DFT results

When gallium aluminum sulfide (GaAlS3) in R-3, #148 is calculated with DFT-PBEsol (remark: without LO-TO splitting), the highest-frequency Γ mode without LO–TO splitting is 394 cm⁻¹.

When intermetallic ZrCoBi in F-43m, #216 is calculated with DFT-PBEsol (remark: without LO-TO splitting), the highest-frequency Γ mode without LO–TO splitting is 225 cm⁻¹.

We ran DFT-PBE on InBNP in P3m1, #156 (remark: without LO-TO splitting) and found that its highest-frequency Γ mode without LO–TO splitting is 906 cm⁻¹.

We ran MACE-MPA-0 (machine-learned potential) on ordered Sr0.5Ca0.5SnO3 in Fm-3m, #225 (remark: without LO-TO splitting) and found that its highest-frequency Γ mode without LO–TO splitting is 799 cm⁻¹.

We ran DFT-PBEsol on ordered Sn0.25Si0.75C in P3m1, #156 ((0001) in-plane biaxial strain of -1.5%) (remark: without LO-TO splitting) and found that its highest-frequency Γ mode without LO–TO splitting is 911 cm⁻¹.

We ran PBE+D3(BJ) on ordered GaTe0.5Se0.5 in P-6m2, #187 (-1.6% axial strain in the [1-100] direction) (remark: without LO-TO splitting) and found that its highest-frequency Γ mode without LO–TO splitting is 294 cm⁻¹.

As measured, Si0.5Ge0.5 (diamond-type random alloy, Fd-3m) has a highest zone-centre phonon of 490 cm⁻¹ (film, 300 K, Raman scattering). We ran DFT-PBE on ordered Si0.5Ge0.5 in R3m, #160 ((0001) in-plane biaxial strain of -0.5%) (remark: without LO-TO splitting) and found that its highest-frequency Γ mode without LO–TO splitting is 455 cm⁻¹.

We ran DFT-PBEsol on intermetallic LiPtInGa in F-43m, #216 (using the LiPtAgGa cell parameters) (remark: without LO-TO splitting) and found that its highest-frequency Γ mode without LO–TO splitting is 366 cm⁻¹.

We ran DFT-PBEsol on HfZrTi2O8 in Cm (-3% uniaxial strain along [010]) (remark: without LO-TO splitting) and found that its highest-frequency Γ mode without LO–TO splitting is 853 cm⁻¹.

When ordered Sn0.125Ge0.125Si0.75 in P-42m, #111 (at p = 1 GPa) is calculated with DFT-PBE (remark: without LO-TO splitting), the highest-frequency Γ mode without LO–TO splitting is 465 cm⁻¹.

We ran PET-MAD-S 1.6 (machine-learned potential) on ordered In0.125Ga0.75Sc0.125N in P-42m, #111 (remark: without LO-TO splitting) and found that its highest-frequency Γ mode without LO–TO splitting is 704 cm⁻¹.

We ran PET-OMat-S (machine-learned potential) on PbPd3S4 in Pmmm (remark: without LO-TO splitting) and found that its highest-frequency Γ mode without LO–TO splitting is 384 cm⁻¹.

We ran DFT (LDA) on potassium thallium bromide (KTlBr2) in P-3m1, #164 (using the KTlI2 cell parameters) (remark: without LO-TO splitting) and found that its highest-frequency Γ mode without LO–TO splitting is 97 cm⁻¹.

When Li2AsTaO6 in R3 is calculated with DFT-PBE (remark: without LO-TO splitting), the highest-frequency Γ mode without LO–TO splitting is 735 cm⁻¹.

We ran DFT-PBEsol on GaAlNP in R3m (at 5 GPa) (remark: without LO-TO splitting) and found that its highest-frequency Γ mode without LO–TO splitting is 561 cm⁻¹.

When L12 AuCu3 is calculated with EAM (force field) (remark: without LO-TO splitting), the highest-frequency Γ mode without LO–TO splitting is 229 cm⁻¹.

When copper magnesium oxide (CuMgO2) in P-6m2, #187 is calculated with MACE-MPA-0 (machine-learned potential) (remark: without LO-TO splitting), the highest-frequency Γ mode without LO–TO splitting is 496 cm⁻¹.

We ran PET-MAD-S 1.6 (machine-learned potential) on ordered In0.5Ga0.25Al0.25Sb in Pmm2, #25 (remark: without LO-TO splitting) and found that its highest-frequency Γ mode without LO–TO splitting is 301 cm⁻¹.

We ran DFT-PBE on Ti2Si3C5 in R3m, #160 (remark: without LO-TO splitting) and found that its highest-frequency Γ mode without LO–TO splitting is 816 cm⁻¹.

We ran PET-OMat-S (machine-learned potential) on intermetallic MnFeNi4Pt2 in P-4m2, #115 (remark: without LO-TO splitting) and found that its highest-frequency Γ mode without LO–TO splitting is 248 cm⁻¹.

We ran MACE-MPA-0 (machine-learned potential) on bismuth ruthenium titanium oxide (Bi2RuTiO6) in R3, #146 (remark: without LO-TO splitting) and found that its highest-frequency Γ mode without LO–TO splitting is 577 cm⁻¹.

In the lab, AlN (F-43m) shows a highest zone-centre phonon of 646 cm⁻¹ (film, infrared spectroscopic ellipsometry). When rock salt AlN (ε_biax = +1.6% in the (111) plane, all other strains zero) is calculated with PBE+D2 (remark: without LO-TO splitting), the highest-frequency Γ mode without LO–TO splitting is 423 cm⁻¹.

When ordered Sc0.5In0.25Ga0.25N in Pmmm, #47 is calculated with DFT-r2SCAN (remark: without LO-TO splitting), the highest-frequency Γ mode without LO–TO splitting is 636 cm⁻¹.

We ran PET-OMat-S (machine-learned potential) on Ga4PNSb2 in I-4, #82 (remark: without LO-TO splitting) and found that its highest-frequency Γ mode without LO–TO splitting is 495 cm⁻¹.

We ran DFT-PBEsol on NiSe in F-43m (remark: without LO-TO splitting) and found that its highest-frequency Γ mode without LO–TO splitting is 268 cm⁻¹.

When copper gallium bromide (CuGaBr4) in P2/m, #10 is calculated with PBE+D3(BJ) (remark: without LO-TO splitting), the highest-frequency Γ mode without LO–TO splitting is 200 cm⁻¹.

When ordered Na0.5Li0.5C in Imm2, #44 ((010) in-plane biaxial strain of +1%) is calculated with PBE+D4 (remark: doubtful; without LO-TO splitting), the highest-frequency Γ mode without LO–TO splitting is 1865 cm⁻¹.

We ran SevenNet-l3i5 (machine-learned potential) on rhenium molybdenum oxide (ReMoO6) in P4mm, #99 (remark: without LO-TO splitting) and found that its highest-frequency Γ mode without LO–TO splitting is 872 cm⁻¹.

We ran CHGNet 0.3.0 (machine-learned potential) on MgSeO4 in Cmcm, #63 (remark: without LO-TO splitting) and found that its highest-frequency Γ mode without LO–TO splitting is 839 cm⁻¹.

When Ba2OS in R-3m, #166 is calculated with DFT-PBEsol (remark: without LO-TO splitting), the highest-frequency Γ mode without LO–TO splitting is 290 cm⁻¹.

We ran PBE+U on potassium lithium iron fluoride (K2LiFeF6) in P-3m1, #164 (remark: without LO-TO splitting) and found that its highest-frequency Γ mode without LO–TO splitting is 616 cm⁻¹.

We ran MACE-MPA-0 (machine-learned potential) on Ta3Nb3CN5 in Cm, #8 (remark: without LO-TO splitting) and found that its highest-frequency Γ mode without LO–TO splitting is 634 cm⁻¹.